Relaxed structures from a DFT study of interstitial As in Sb2Se3 (Pnma)

They can include metastable forms and reference structures, such as a clean host or a free molecule. Learned potentials proposed many of the starting structures, and made any amorphous part.

A periodic cell (AsSb24Se36, atomic moments summing to 0.6 μB), relaxed in r2SCAN+rVV10:
61
Lattice="0 0 -11.609 0 -11.9659 0 -12.0115 0 0" pbc="T T T"
Sb -4.224 -5.085 -11.162
Sb -4.225 -9.071 -11.083
Sb -4.224 -1.099 -11.132
Se -10.486 -8.915 -10.973
Se -10.531 -4.928 -10.977
Se -10.542 -0.964 -10.979
Se -6.629 -9.069 -10.035
Se -6.574 -5.054 -10.011
Se -6.58 -1.114 -9.995
Sb -11.705 -10.904 -9.653
Sb -11.834 -2.947 -9.702
Sb -11.706 -6.922 -9.634
Se -3.335 -3.086 -9.369
Se -3.444 -11.04 -9.294
Se -3.427 -7.078 -9.311
Se -9.539 -10.885 -8.067
Se -9.696 -2.893 -8.11
Se -9.539 -6.877 -8.044
Sb -5.53 -3.031 -7.902
Sb -5.583 -7.042 -7.757
Sb -5.59 -11.056 -7.703
Se -0.84 -4.901 -7.368
Se -0.864 -0.89 -7.38
Se -0.682 -8.877 -7.302
Se -4.435 -9.039 -6.358
Se -4.414 -5.087 -6.385
Se -4.413 -1.072 -6.37
Sb -10.318 -8.899 -6.259
Sb -10.389 -4.879 -6.319
Sb -10.49 -0.894 -6.323
As -7.556 -4.389 -5.991
Se -7.818 -2.076 -5.624
Sb -1.779 -6.812 -5.383
Sb -1.801 -2.846 -5.396
Sb -1.807 -10.811 -5.348
Se -7.473 -10.97 -5.043
Se -7.512 -7.297 -5.031
Se -11.419 -10.852 -4.307
Se -11.39 -6.875 -4.316
Se -11.412 -2.889 -4.349
Sb -6.406 -5.259 -3.78
Sb -6.207 -9.126 -3.698
Sb -6.342 -1.002 -3.704
Se -2.522 -4.878 -3.557
Se -2.534 -0.876 -3.551
Se -2.53 -8.858 -3.523
Se -8.544 -5.057 -2.208
Se -8.52 -1.094 -2.161
Se -8.434 -9.088 -2.125
Sb -0.352 -8.848 -2.015
Sb -0.343 -4.878 -2.034
Sb -0.353 -0.868 -2.017
Se -5.354 -11.091 -1.39
Se -5.33 -7.074 -1.361
Se -5.325 -3.078 -1.414
Se -1.557 -2.864 -0.695
Se -1.535 -10.839 -0.633
Se -1.538 -6.847 -0.64
Sb -7.717 -3.121 -0.382
Sb -7.739 -11.081 -0.333
Sb -7.717 -7.117 -0.33

A periodic cell (AsSb24Se36, atomic moments summing to 0.6 μB), relaxed in r2SCAN+rVV10 with forces of up to 0.15 eV/Å left:
61
Lattice="0 0 -11.609 0 -11.9659 0 -12.0115 0 0" pbc="T T T"
Sb -4.177 -0.967 -11.157
Sb -4.172 -8.946 -11.093
Sb -4.183 -4.943 -11.116
Se -10.471 -9.085 -11.004
Se -10.536 -5.081 -10.984
Se -10.497 -1.104 -11.01
Se -6.537 -8.997 -9.985
Se -6.563 -4.938 -9.994
Se -6.529 -0.988 -9.995
Sb -11.686 -11.073 -9.688
Sb -11.704 -7.089 -9.681
Sb -11.813 -3.078 -9.725
Se -3.289 -2.991 -9.358
Se -3.355 -10.926 -9.315
Se -3.421 -6.933 -9.246
Se -9.52 -11.048 -8.07
Se -9.524 -7.065 -8.098
Se -9.639 -3.07 -8.125
Sb -5.536 -2.903 -7.892
Sb -5.547 -10.856 -7.825
Sb -5.623 -6.933 -7.761
Se -0.869 -5.042 -7.415
Se -0.791 -1.036 -7.379
Se -0.666 -9.023 -7.291
Se -4.337 -0.889 -6.481
Se -4.416 -8.901 -6.359
Sb -10.469 -5.054 -6.376
Sb -10.377 -1.071 -6.352
Sb -10.295 -9.025 -6.277
Se -4.649 -4.884 -6.287
As -7.532 -1.909 -6.039
Sb -1.751 -11.01 -5.38
Sb -1.789 -7.031 -5.387
Sb -1.853 -3.032 -5.444
Se -7.477 -10.789 -5.143
Se -7.515 -7.082 -5.048
Se -8.298 -3.659 -4.692
Se -11.483 -3.066 -4.401
Se -11.369 -11.027 -4.321
Se -11.41 -7.028 -4.324
Sb -6.19 -0.812 -4.042
Sb -6.219 -8.944 -3.777
Sb -6.343 -5.124 -3.702
Se -2.548 -5.031 -3.575
Se -2.507 -1.034 -3.573
Se -2.5 -9.02 -3.546
Se -8.382 -1.003 -2.279
Se -8.426 -8.991 -2.165
Sb -0.366 -5.013 -2.052
Sb -0.323 -1.02 -2.057
Sb -0.326 -8.987 -2.027
Se -8.477 -5.104 -2.021
Se -5.236 -10.933 -1.359
Se -5.327 -6.974 -1.379
Se -5.269 -2.975 -1.407
Se -1.503 -10.998 -0.665
Se -1.538 -6.999 -0.654
Se -1.544 -3.005 -0.689
Sb -7.689 -11.028 -0.479
Sb -7.666 -2.974 -0.404
Sb -7.686 -7.072 -0.282

A periodic cell (AsSb24Se36, charge -1), relaxed in r2SCAN+rVV10 with forces of up to 0.12 eV/Å left:
61
Lattice="0 0 -11.609 0 -11.9659 0 -12.0115 0 0" pbc="T T T"
Sb -4.298 -8.865 -11.085
Sb -4.145 -4.827 -11.088
Sb -4.179 -0.819 -11.127
Se -10.561 -9.222 -10.971
Se -10.46 -1.168 -10.994
Se -10.495 -5.162 -10.949
Se -6.491 -4.806 -9.958
Se -6.625 -8.89 -9.947
Se -6.498 -0.878 -9.933
Sb -11.736 -11.196 -9.639
Sb -11.706 -7.159 -9.628
Sb -11.643 -3.138 -9.589
Se -3.376 -10.84 -9.306
Se -3.398 -6.904 -9.295
Se -3.32 -2.945 -9.308
Se -9.551 -11.133 -8.06
Se -9.525 -7.157 -8.056
Se -9.483 -3.125 -8.039
Sb -5.615 -10.881 -7.825
Sb -5.587 -6.904 -7.768
Sb -5.55 -2.922 -7.81
Se -0.676 -9.134 -7.306
Se -0.656 -5.106 -7.328
Se -0.657 -1.154 -7.25
Se -4.468 -8.88 -6.407
Se -4.391 -0.925 -6.416
Sb -10.312 -9.149 -6.252
Se -4.442 -4.888 -6.338
Sb -10.306 -5.177 -6.239
Sb -10.275 -1.144 -6.231
Sb -1.806 -11.093 -5.355
Sb -1.882 -7.127 -5.411
Sb -1.745 -3.125 -5.368
Se -7.431 -11.098 -5.298
Se -7.531 -3.013 -5.158
Se -7.541 -6.922 -5.103
Se -11.492 -7.12 -4.416
Se -11.422 -11.095 -4.322
Se -11.367 -3.158 -4.299
Sb -6.237 -1.038 -3.953
Sb -6.405 -8.967 -3.777
Sb -6.326 -4.976 -3.772
Se -2.527 -9.08 -3.554
Se -2.503 -5.131 -3.547
Se -2.496 -1.133 -3.548
As -8.781 -9.665 -2.784
Se -8.412 -1.012 -2.226
Se -9.548 -7.542 -2.028
Sb -0.317 -5.121 -2.026
Se -8.427 -4.661 -2.046
Sb -0.327 -1.1 -1.982
Sb -0.305 -9.077 -1.932
Se -5.529 -7.031 -1.521
Se -5.305 -10.913 -1.435
Se -5.203 -2.881 -1.38
Se -1.568 -11.131 -0.628
Sb -7.787 -10.908 -0.593
Se -1.52 -7.09 -0.624
Se -1.481 -3.123 -0.648
Sb -7.571 -2.777 -0.314
Sb -7.794 -6.659 -0.233

A periodic cell (AsSb24Se36, charge -2, atomic moments summing to 0.5 μB), relaxed in r2SCAN+rVV10 with forces of up to 0.11 eV/Å left:
61
Lattice="0 0 -11.609 0 -11.9659 0 -12.0115 0 0" pbc="T T T"
Sb -4.103 -4.843 -11.323
Sb -4.278 -0.921 -11.238
Sb -4.215 -8.889 -11.097
Se -10.513 -9.187 -10.912
Se -10.443 -0.9 -10.933
Se -6.486 -4.906 -10.228
As -9.564 -4.381 -10.227
Se -6.63 -0.943 -10.065
Se -6.624 -8.933 -10.031
Sb -11.935 -7.09 -9.811
Sb -11.806 -11.037 -9.679
Sb -11.659 -2.937 -9.691
Se -3.435 -2.92 -9.393
Se -3.458 -10.9 -9.317
Se -3.465 -6.897 -9.343
Se -9.664 -6.919 -8.096
Se -9.607 -10.969 -7.966
Sb -5.651 -10.888 -7.812
Sb -5.64 -6.895 -7.788
Sb -5.597 -2.885 -7.818
Se -9.557 -2.814 -7.812
Se -0.726 -8.934 -7.179
Se -0.722 -4.913 -7.163
Se -0.693 -0.937 -7.045
Se -4.493 -8.862 -6.409
Se -4.446 -4.891 -6.437
Se -4.458 -0.922 -6.415
Sb -10.286 -8.902 -6.327
Sb -10.324 -4.972 -6.22
Sb -10.3 -0.859 -6.057
Sb -1.805 -10.925 -5.269
Sb -1.792 -6.93 -5.309
Sb -1.779 -2.935 -5.304
Se -7.524 -10.958 -5.179
Se -7.529 -6.933 -5.152
Se -7.495 -2.978 -5.123
Se -11.447 -10.86 -4.176
Se -11.429 -6.96 -4.205
Se -11.429 -2.968 -4.168
Sb -6.374 -8.954 -3.838
Sb -6.235 -4.946 -3.823
Sb -6.389 -0.974 -3.727
Se -2.559 -8.916 -3.461
Se -2.66 -4.962 -3.512
Se -2.521 -0.945 -3.425
Se -8.56 -8.923 -2.241
Se -8.415 -4.937 -2.235
Se -8.599 -0.911 -2.241
Sb -0.404 -4.986 -2.139
Sb -0.373 -8.946 -1.951
Sb -0.286 -0.918 -1.984
Se -5.184 -6.954 -1.586
Se -5.087 -2.923 -1.591
Se -5.362 -10.91 -1.49
Se -1.647 -6.985 -0.591
Se -1.556 -10.941 -0.536
Sb -7.588 -6.97 -0.513
Se -1.332 -2.98 -0.526
Sb -7.801 -10.941 -0.448
Sb -7.683 -3.042 -0.373
Se -10.467 -6.023 -0.134

A periodic cell (AsSb24Se36, charge +3), relaxed in r2SCAN+rVV10 with forces of up to 0.15 eV/Å left:
61
Lattice="0 0 -11.609 0 -11.9659 0 -12.0115 0 0" pbc="T T T"
Sb -4.263 -0.976 -11.162
Sb -4.235 -8.942 -11.063
Sb -4.249 -4.988 -11.087
Se -10.622 -1.059 -11.146
Se -10.526 -8.984 -11.013
Se -10.532 -5.073 -11.026
Se -6.65 -8.93 -10.062
Se -6.653 -5.03 -10.063
Se -6.606 -0.999 -10.037
Sb -11.858 -10.982 -9.883
Sb -11.865 -3.07 -9.886
Sb -11.77 -7.021 -9.657
Se -3.457 -10.935 -9.328
Se -3.471 -6.974 -9.271
Se -3.451 -3.02 -9.337
Se -9.58 -11.092 -8.295
Se -9.575 -2.965 -8.32
Se -9.531 -7.008 -8.132
Sb -5.634 -10.946 -7.775
Sb -5.626 -2.958 -7.796
Sb -5.629 -6.95 -7.644
Se -0.745 -1.012 -7.526
Se -0.654 -9.025 -7.351
Se -0.652 -4.956 -7.339
As -10.442 -1.051 -7.167
Se -4.453 -0.97 -6.424
Sb -10.288 -8.975 -6.32
Se -4.489 -8.97 -6.349
Sb -10.269 -5.068 -6.339
Se -4.493 -4.924 -6.344
Sb -1.727 -6.963 -5.503
Sb -1.808 -10.946 -5.376
Sb -1.792 -2.99 -5.397
Se -7.512 -11.06 -5.149
Se -7.554 -7.009 -5.13
Se -7.503 -2.94 -5.139
Se -11.302 -7 -4.476
Sb -9.622 -1.035 -4.537
Se -11.411 -10.883 -4.285
Se -11.406 -3.097 -4.277
Sb -6.413 -8.973 -3.722
Sb -6.399 -5.052 -3.691
Sb -6.197 -1.012 -3.708
Se -2.479 -8.951 -3.625
Se -2.458 -5.003 -3.634
Se -2.562 -0.998 -3.588
Se -8.583 -9.014 -2.185
Se -8.585 -4.957 -2.19
Sb -0.341 -8.916 -1.996
Sb -0.34 -5.029 -1.965
Se -8.379 -1 -2.048
Sb -0.411 -0.98 -1.992
Se -5.413 -6.978 -1.548
Se -5.361 -10.945 -1.416
Se -5.36 -3.013 -1.421
Se -1.601 -10.891 -0.703
Se -1.62 -6.97 -0.667
Se -1.601 -3.022 -0.708
Sb -7.782 -6.985 -0.459
Sb -7.697 -3.102 -0.26
Sb -7.697 -10.867 -0.25

A periodic cell (AsSb24Se36, charge +3), relaxed in r2SCAN+rVV10 with forces of up to 0.18 eV/Å left:
61
Lattice="0 0 -11.609 0 -11.9659 0 -12.0115 0 0" pbc="T T T"
Sb -4.364 -8.866 -11.374
Sb -4.364 -1.075 -11.38
Sb -4.296 -4.96 -11.189
Se -10.502 -8.95 -10.928
Se -10.474 -5.009 -10.926
Se -10.506 -1.094 -10.937
Se -6.697 -8.932 -10.204
Se -6.702 -1.01 -10.217
Se -6.65 -4.98 -10.056
Sb -11.78 -6.949 -9.676
Sb -11.701 -10.995 -9.628
Se -3.65 -10.957 -9.574
Sb -11.777 -3.051 -9.639
Se -3.46 -6.985 -9.463
Se -3.472 -2.939 -9.458
Se -9.551 -10.981 -8.051
Sb -5.832 -10.942 -7.962
Se -9.67 -7.009 -7.984
Sb -5.631 -6.914 -7.961
Se -9.646 -3.001 -8.001
Sb -5.623 -2.95 -7.899
Se -0.786 -8.956 -7.361
Se -0.766 -0.994 -7.338
As -2.493 -10.903 -7.131
Se -0.806 -4.974 -7.147
Se -4.491 -9.073 -6.523
Se -4.518 -4.935 -6.498
Se -4.505 -0.849 -6.501
Sb -10.34 -1.022 -6.264
Sb -10.373 -9.021 -6.244
Sb -10.379 -5.027 -6.146
Se -7.583 -7.035 -5.305
Sb -1.861 -6.891 -5.279
Se -7.6 -2.971 -5.299
Sb -1.821 -2.986 -5.304
Se -7.649 -10.979 -5.225
Sb -1.798 -10.929 -4.531
Se -11.464 -7.019 -4.307
Se -11.447 -2.949 -4.289
Se -11.328 -10.968 -4.074
Sb -6.471 -5 -3.987
Sb -6.476 -8.996 -3.853
Sb -6.471 -0.999 -3.878
Se -2.54 -4.955 -3.493
Se -2.581 -8.866 -3.225
Se -2.586 -1.037 -3.246
Se -8.628 -4.977 -2.356
Se -8.631 -8.93 -2.289
Se -8.626 -1.011 -2.291
Sb -0.289 -4.947 -1.983
Sb -0.229 -1.006 -1.752
Sb -0.215 -8.9 -1.747
Se -5.462 -10.949 -1.59
Se -5.432 -6.922 -1.575
Se -5.435 -3.021 -1.577
Se -1.532 -6.871 -0.592
Sb -7.835 -2.996 -0.558
Se -1.54 -3.016 -0.594
Sb -7.803 -10.966 -0.467
Se -1.474 -10.913 -0.521
Sb -7.826 -6.955 -0.547

A periodic cell (AsSb24Se36, charge +2, atomic moments summing to 0.6 μB), relaxed in r2SCAN+rVV10 with forces of up to 0.10 eV/Å left:
61
Lattice="0 0 -11.609 0 -11.9659 0 -12.0115 0 0" pbc="T T T"
Sb -4.464 -4.651 -11.357
Sb -4.327 -8.982 -11.221
Sb -4.305 -0.847 -11.166
Se -10.495 -9.097 -10.994
Se -10.534 -5.114 -10.99
Se -10.519 -1.15 -11.009
As -2.051 -5.857 -10.353
Se -6.693 -8.906 -10.153
Se -6.717 -0.92 -10.16
Se -6.687 -4.937 -10.074
Sb -11.697 -11.078 -9.672
Sb -11.728 -3.134 -9.677
Sb -11.517 -7.127 -9.464
Se -3.519 -10.939 -9.392
Se -3.536 -2.86 -9.426
Se -3.271 -7.451 -9.066
Se -9.513 -11.086 -8.095
Se -9.548 -3.098 -8.077
Se -9.367 -7.069 -7.966
Sb -5.704 -10.887 -7.777
Sb -5.693 -2.899 -7.829
Sb -5.703 -6.876 -7.59
Se -0.596 -9.057 -7.326
Se -0.585 -5.106 -7.281
Se -0.672 -1.039 -7.272
Se -4.435 -4.85 -6.477
Se -4.489 -8.931 -6.385
Se -4.522 -0.898 -6.44
Sb -10.253 -1.144 -6.347
Sb -10.244 -9.126 -6.244
Sb -10.243 -5.08 -6.165
Sb -1.778 -11.107 -5.357
Sb -1.718 -7.072 -5.411
Sb -1.758 -3.061 -5.391
Se -7.594 -10.899 -5.199
Se -7.489 -6.927 -5.231
Se -7.58 -2.959 -5.233
Se -11.36 -7.086 -4.315
Se -11.391 -3.091 -4.318
Se -11.408 -11.03 -4.236
Sb -6.453 -0.95 -3.893
Sb -6.393 -8.95 -3.778
Sb -6.401 -4.899 -3.789
Se -2.523 -5.048 -3.628
Se -2.53 -1.092 -3.575
Se -2.503 -9.042 -3.547
Se -8.583 -8.87 -2.261
Se -8.595 -4.931 -2.284
Se -8.614 -0.917 -2.281
Sb -0.264 -9.21 -2.167
Sb -0.368 -5.009 -2.078
Sb -0.343 -1.091 -1.976
Se -5.453 -2.843 -1.605
Se -5.417 -10.883 -1.521
Se -5.394 -6.873 -1.502
Se -1.801 -7.01 -0.858
Se -1.514 -11.051 -0.674
Se -1.578 -3.058 -0.665
Sb -7.861 -2.849 -0.499
Sb -7.801 -10.839 -0.42
Sb -7.777 -6.879 -0.432

A periodic cell (AsSb24Se36, charge +1), relaxed in r2SCAN+rVV10:
61
Lattice="0 0 -11.609 0 -11.9659 0 -12.0115 0 0" pbc="T T T"
Sb -4.257 -8.89 -11.156
Sb -4.267 -4.931 -11.164
Sb -4.23 -0.905 -11.186
Se -10.35 -0.515 -11.119
Se -10.544 -9.089 -10.959
Se -10.645 -5.404 -11.013
As -10.061 -2.745 -10.252
Se -6.639 -8.938 -10.089
Se -6.647 -4.925 -10.116
Se -6.611 -0.946 -10.146
Sb -0.513 -3.761 -10.002
Sb -11.886 -7.261 -9.69
Sb -11.819 -10.987 -9.598
Se -3.447 -10.911 -9.352
Se -3.467 -6.921 -9.334
Se -3.512 -2.919 -9.348
Se -9.655 -7.06 -8.063
Se -9.606 -10.973 -8.015
Se -9.287 -2.879 -7.985
Sb -5.633 -10.903 -7.797
Sb -5.662 -6.914 -7.794
Sb -5.701 -2.921 -7.72
Se -0.67 -1.072 -7.297
Se -0.702 -9.018 -7.173
Se -0.683 -5 -7.222
Se -4.491 -8.893 -6.417
Se -4.489 -4.918 -6.411
Se -4.462 -0.921 -6.417
Sb -10.263 -9.017 -6.261
Sb -10.319 -5.129 -6.206
Sb -10.332 -0.974 -6.207
Sb -1.79 -10.989 -5.387
Sb -1.815 -7.014 -5.367
Sb -1.773 -2.988 -5.391
Se -7.546 -10.969 -5.198
Se -7.589 -6.978 -5.212
Se -7.538 -2.986 -5.177
Se -11.416 -10.986 -4.288
Se -11.399 -6.954 -4.313
Se -11.422 -3.032 -4.263
Sb -6.421 -8.965 -3.826
Sb -6.405 -4.996 -3.833
Sb -6.327 -0.969 -3.833
Se -2.521 -8.99 -3.56
Se -2.573 -5.007 -3.558
Se -2.505 -1.009 -3.523
Se -8.502 -0.966 -2.277
Se -8.582 -8.93 -2.249
Se -8.578 -4.958 -2.226
Sb -0.353 -5.036 -2.176
Sb -0.268 -0.879 -2.149
Sb -0.384 -8.977 -1.941
Se -5.276 -10.914 -1.56
Se -5.195 -2.971 -1.613
Se -5.365 -6.943 -1.484
Se -1.604 -7.005 -0.654
Se -1.481 -2.952 -0.747
Se -1.542 -10.969 -0.639
Sb -7.662 -10.957 -0.477
Sb -7.575 -2.972 -0.538
Sb -7.745 -6.981 -0.439

A periodic cell (AsSb24Se36, charge +1), relaxed in r2SCAN+rVV10:
61
Lattice="0 0 -11.609 0 -11.9659 0 -12.0115 0 0" pbc="T T T"
Sb -4.301 -9.017 -11.223
Sb -4.359 -4.964 -11.225
Sb -4.322 -0.967 -11.189
Se -10.502 -1.052 -10.969
Se -10.47 -9.005 -10.916
Se -10.58 -5.019 -10.761
Se -6.674 -8.971 -10.114
Se -6.723 -5.013 -10.12
Se -6.693 -1.003 -10.119
Sb -11.629 -11.01 -9.608
Se -3.497 -7.031 -9.455
Se -3.508 -10.967 -9.412
Sb -11.745 -7.092 -9.408
Se -3.549 -3 -9.389
Sb -11.761 -2.929 -9.423
Se -9.483 -11.015 -8.039
Sb -5.673 -7.057 -7.972
Se -9.494 -7.008 -8.009
Se -9.51 -2.982 -8.03
Sb -5.692 -10.93 -7.791
Sb -5.742 -2.838 -7.847
Se -0.561 -4.997 -7.278
Se -0.579 -9.009 -7.215
Se -0.619 -0.974 -7.25
Se -4.224 -4.943 -6.804
Se -4.493 -8.969 -6.471
Se -4.487 -0.943 -6.466
Sb -10.185 -9.015 -6.161
Sb -10.203 -5.001 -6.158
Sb -10.237 -1.015 -6.192
Sb -1.722 -2.917 -5.379
Sb -1.535 -7.008 -5.325
Se -7.559 -11.026 -5.205
Sb -1.74 -10.932 -5.235
Se -7.504 -6.987 -5.173
Se -7.449 -3.058 -5.225
As -4.331 -5.999 -4.653
Se -11.341 -10.988 -4.257
Se -11.156 -7.008 -4.279
Se -11.375 -3.026 -4.301
Sb -6.373 -1.046 -3.859
Sb -6.396 -9.015 -3.85
Se -2.429 -4.929 -3.57
Se -2.431 -8.929 -3.499
Sb -6.607 -5.004 -3.519
Se -2.506 -0.997 -3.514
Se -8.589 -9.011 -2.284
Se -8.595 -1.039 -2.289
Se -8.986 -4.973 -2.064
Sb -0.263 -8.948 -1.886
Sb -0.319 -0.998 -1.925
Se -5.523 -6.97 -1.55
Se -5.425 -11.005 -1.504
Sb -0.035 -4.979 -1.462
Se -5.487 -3.027 -1.51
Se -1.514 -10.93 -0.614
Se -1.539 -2.964 -0.557
Sb -7.84 -11.025 -0.513
Se -1.527 -6.983 -0.548
Sb -7.905 -7.019 -0.421
Sb -7.89 -3.01 -0.405

A periodic cell (AsSb24Se36, atomic moments summing to 0.6 μB), relaxed in r2SCAN+rVV10:
61
Lattice="0 0 -11.609 0 -11.9659 0 -12.0115 0 0" pbc="T T T"
Sb -4.158 -9.027 -11.076
Sb -4.188 -5.064 -11.139
Sb -4.172 -1.084 -11.138
Se -10.534 -4.997 -10.955
Se -10.483 -1.033 -10.982
Se -10.451 -8.99 -10.949
Se -6.54 -9.153 -9.989
Se -6.557 -5.044 -9.995
Se -6.539 -1.067 -10.02
Sb -11.666 -10.994 -9.658
Sb -11.799 -3.004 -9.699
Sb -11.711 -7.002 -9.649
Se -3.361 -11.038 -9.285
Se -3.431 -7.048 -9.251
Se -3.277 -3.079 -9.348
Se -9.644 -2.977 -8.094
Se -9.505 -10.966 -8.04
Se -9.533 -6.947 -8.041
Sb -5.493 -2.967 -7.893
Sb -5.526 -10.981 -7.772
Sb -5.638 -7.033 -7.737
Se -0.869 -4.934 -7.367
Se -0.662 -8.946 -7.277
Se -0.788 -0.951 -7.318
Se -4.339 -1.002 -6.417
Se -4.414 -8.984 -6.346
Se -4.642 -5.014 -6.29
Sb -10.438 -4.95 -6.325
Sb -10.392 -0.973 -6.311
Sb -10.296 -8.954 -6.246
Se -7.508 -2.149 -5.847
Sb -1.759 -10.91 -5.357
Sb -1.797 -6.931 -5.364
Sb -1.884 -2.935 -5.407
Se -7.445 -10.89 -5.078
Se -7.558 -7.192 -5.086
As -8.491 -3.788 -4.423
Se -11.511 -2.982 -4.36
Se -11.387 -10.92 -4.285
Se -11.399 -6.924 -4.327
Sb -6.247 -0.917 -3.868
Sb -6.223 -9.013 -3.755
Sb -6.384 -5.228 -3.798
Se -2.496 -8.921 -3.512
Se -2.557 -4.968 -3.539
Se -2.514 -0.936 -3.539
Se -8.435 -1.157 -2.254
Se -8.418 -9.057 -2.132
Sb -0.318 -8.914 -2.004
Se -8.461 -5.239 -1.967
Sb -0.364 -4.935 -2.036
Sb -0.32 -0.939 -2.034
Se -5.265 -11.066 -1.445
Se -5.28 -3.083 -1.384
Se -5.29 -7.091 -1.282
Se -1.53 -2.921 -0.675
Se -1.482 -10.91 -0.631
Se -1.521 -6.924 -0.609
Sb -7.671 -11.125 -0.459
Sb -7.659 -3.132 -0.331
Sb -7.66 -7.206 -0.213

A periodic cell (AsSb24Se36, atomic moments summing to 0.6 μB), relaxed in r2SCAN+rVV10 with forces of up to 0.20 eV/Å left:
61
Lattice="0 0 -11.609 0 -11.9659 0 -12.0115 0 0" pbc="T T T"
Sb -4.294 -4.925 -11.112
Se -10.555 -9.051 -11.01
Sb -4.194 -8.828 -10.978
Se -10.53 -5.027 -11.027
Se -10.597 -1.043 -11.025
Sb -4.238 -1.053 -10.928
Se -6.626 -8.93 -9.975
Se -6.67 -4.972 -10.049
Se -6.653 -0.997 -9.914
Sb -11.789 -11.009 -9.679
Sb -11.792 -3.093 -9.669
Sb -11.71 -6.991 -9.649
Se -3.429 -10.943 -9.19
Se -3.478 -6.904 -9.196
Se -3.488 -3.021 -9.188
Se -9.588 -2.998 -8.158
Se -9.591 -11.007 -8.121
Se -9.51 -7.026 -8.142
Sb -5.702 -10.96 -7.822
Sb -5.731 -6.941 -7.719
Sb -5.796 -3.033 -7.717
Se -0.674 -4.991 -7.435
Se -0.674 -8.981 -7.345
Se -0.696 -1.015 -7.328
Se -4.589 -0.987 -6.358
Sb -10.292 -9.011 -6.322
Se -4.567 -8.934 -6.316
Sb -10.239 -4.991 -6.326
Se -4.528 -4.969 -6.333
Sb -10.31 -1.043 -6.307
Sb -1.723 -10.975 -5.468
Sb -1.742 -3.098 -5.473
Sb -1.719 -6.948 -5.39
Se -7.778 -3.347 -5.41
Se -7.663 -10.989 -5.237
Se -7.683 -7.013 -5.183
Se -11.379 -10.986 -4.383
Se -11.355 -6.975 -4.351
Se -11.37 -3.052 -4.408
Sb -6.348 -9.059 -3.986
Sb -6.457 -5.025 -3.951
Sb -6.356 -0.994 -4.019
Se -2.481 -1.076 -3.665
Se -2.441 -8.906 -3.625
Se -2.526 -4.996 -3.588
As -4.548 -11.131 -3.09
Se -8.513 -9.023 -2.191
Se -8.553 -4.977 -2.191
Se -8.51 -0.939 -2.2
Sb -0.317 -8.924 -2.011
Sb -0.363 -4.963 -2.034
Sb -0.353 -0.981 -1.952
Se -5.307 -6.993 -1.385
Se -5.32 -2.942 -1.39
Se -5.487 -10.927 -0.942
Se -1.596 -10.939 -0.7
Se -1.555 -6.953 -0.661
Se -1.596 -2.965 -0.678
Sb -7.743 -2.991 -0.457
Sb -8.096 -10.983 -0.357
Sb -7.716 -7.006 -0.408

A periodic cell (AsSb24Se36, charge -2, atomic moments summing to 0.5 μB), relaxed in r2SCAN+rVV10:
61
Lattice="0 0 -11.609 0 -11.9659 0 -12.0115 0 0" pbc="T T T"
As -1.584 -1.639 -11.296
Sb -4.236 -8.976 -11.153
Se -10.411 -8.874 -11.061
Sb -4.5 -5.02 -11.053
Sb -4.352 -1.043 -11.089
Se -10.415 -4.933 -11.047
Se -10.334 -0.839 -10.992
Se -6.645 -9.01 -10.077
Se -6.904 -5.048 -9.969
Se -6.895 -1.005 -9.954
Sb -11.659 -6.895 -9.748
Sb -11.616 -10.871 -9.641
Sb -11.628 -2.848 -9.52
Se -3.448 -11.018 -9.363
Se -3.456 -7.016 -9.329
Se -3.683 -3.035 -9.274
Se -9.447 -10.825 -8.103
Se -9.499 -6.937 -8.137
Se -9.345 -2.903 -8.078
Sb -5.637 -10.977 -7.802
Sb -5.635 -7.002 -7.734
Sb -5.836 -2.965 -7.68
Se -0.505 -0.91 -7.46
Se -0.572 -4.869 -7.41
Se -0.611 -8.886 -7.308
Se -4.442 -8.994 -6.403
Se -4.512 -4.952 -6.414
Se -4.498 -1.004 -6.415
Sb -10.218 -8.879 -6.289
Sb -10.208 -4.892 -6.324
Sb -10.164 -0.923 -6.291
Sb -1.661 -6.832 -5.43
Sb -1.667 -10.838 -5.335
Sb -1.665 -2.841 -5.331
Se -7.51 -7.046 -5.159
Se -7.524 -11.053 -5.147
Se -7.55 -3.057 -5.097
Se -11.233 -2.884 -4.454
Se -11.267 -10.926 -4.419
Se -11.301 -6.831 -4.394
Sb -6.351 -5.058 -3.765
Sb -6.355 -9.053 -3.735
Sb -6.349 -1.04 -3.747
Se -2.353 -8.856 -3.618
Se -2.376 -4.833 -3.595
Se -2.396 -0.941 -3.487
Se -8.56 -9.033 -2.259
Se -8.549 -5.04 -2.227
Se -8.523 -1.044 -2.208
Sb -0.129 -8.827 -1.999
Sb -0.179 -4.799 -1.958
Sb -0.219 -0.881 -1.8
Se -5.365 -11 -1.503
Se -5.392 -7.042 -1.503
Se -5.401 -3.06 -1.421
Se -1.446 -10.67 -0.703
Se -1.435 -6.987 -0.718
Sb -7.811 -7.074 -0.431
Sb -7.75 -11.088 -0.341
Sb -7.798 -3.07 -0.342
Se -1.868 -3.97 -0.127
